## Se [P3₁21], point defect Br(Se), x_Br = 3.7%
PBE+D2 results
calculated widest DOS gap near the Fermi level E_F: 0.221 eV
calculated energy of the lowest unoccupied state relative to the highest occupied state: 0.000 eV
experiment: undoped Se (P3121): band gap 1.74 eV

## Fe-Pt-Hg compound FePt₂Hg [P4/mmm], (110) surface, 8.1 Å thick
DFT (r2SCAN) results
remark: doubtful: it includes the strain energy of another functional's geometry
E_surf: 1.51 J m-2

## ZrGe₂O₆ [C222]
DFT (PBEsol) results
density ρ: 3.170 g/cc
mean NN distance: 1.764 Å
a-axis length: 5.452 Å
lattice constant b: 10.23 Å
lattice parameter c: 6.243 Å
avg. distance from Ge to its 4 NNs: 1.744 Å

## Sn5ZnO6 [Pm], sheet, 2 layers
DFT (r2SCAN) results
remark: doubtful
ionization potential (IP): 4.40 eV

## hafnium tantalum niobium carbide HfTaNbC₃ [Imm2], point defect Hf(Ta)⁰, 30-site supercell
DFT (PBEsol) results
D(E) averaged from about 0.4 eV below to about 0.4 eV above E_F: 0.281 states/eV per atom

## Ga2AlSb3 [Imm2], (010) surface, 19.5 Å film
RPBE results
electron affinity: 3.73 eV

## tantalum molybdenum selenide TaMo₃Se₈ [P-6m2]
GFN1-xTB (tight binding) results
D(E) averaged from about 0.4 eV below to about 0.4 eV above E_F: 0.287 states/eV per atom

## Pb₂CGe [R3m], (11-20) surface, 4.0 Å thick
DFT (PBEsol) results
mean NN distance: 2.333 Å
distance between the top and bottom atomic planes of the slab: 3.278 Å
shortest interatomic distance: 2.190 Å

## α-NaFeO2 [R-3m], P substituting for O, 1 in 14
DFT (PBE) results
remark: not the ground state; doubtful
D(E) averaged from about 0.4 eV below to about 0.4 eV above E_F: 0.405 states/eV per atom
spin polarization near the Fermi level: -43.01 %
total spin moment m_s of the cell: 29.99 μ_B

## Pb3HgSeTe3 [Amm2], neutral Te vacancy (next to 2 Hg and 4 Pb), 32-atom cell, from the pure elements
DFT (PBE) results
remark: doubtful: it includes the strain energy of another functional's geometry
E_form: 1.86 eV

## NbSiC2 [R3m], neutral Nb-on-Si antisite, 28-atom cell, from the pure elements
PET-OMAD-S (machine-learned potential) results
E_form: 0.36 eV

## WMoS3Te [P3m1], Sb substituting for Te, 1 in 4
PBE+D3(BJ) results
remark: doubtful: the moment doesn't fit the electron count, so bands are partly filled on this k-mesh
total spin moment m_s of the cell: 0.618 μ_B
largest atomic spin magnetic moment: 0.083 μ_B

## H₂CuSO₅ [P-1], point defect N(O) (site 2 of 5), x_N = 5%
PBE+D3(BJ) results
a-axis length: 5.020 Å
lattice constant b: 5.225 Å
lattice parameter c: 7.656 Å
mean dopant-site bond length (CN = 2): 1.576 Å
ΔV/V (per-atom volumes): -0.174 %

## ZnPS₃ [C2/m], point defect Se(S) (site 1 of 2), 1 out of 18
HSEsol results
calculated widest DOS gap near the Fermi level E_F: 2.922 eV
calculated energy of the lowest unoccupied state relative to the highest occupied state: 2.922 eV
experiment: undoped ZnPS3 (C2/m): band gap 3.4 eV

## PtSTe [P3m1], (11-20) surface, 3.8 Å thick
DFT (PBEsol) results
electron affinity: 3.95 eV

## indium aluminum phosphide InAl₅P₆ [P3m1], point defect V(Al)⁰ (site 1 of 5), 48-site supercell
DFT (PBEsol) results
remark: doubtful: the moment doesn't fit the electron count, so bands are partly filled on this k-mesh
total spin moment m_s of the cell: 0.780 μ_B
largest atomic spin magnetic moment: 0.092 μ_B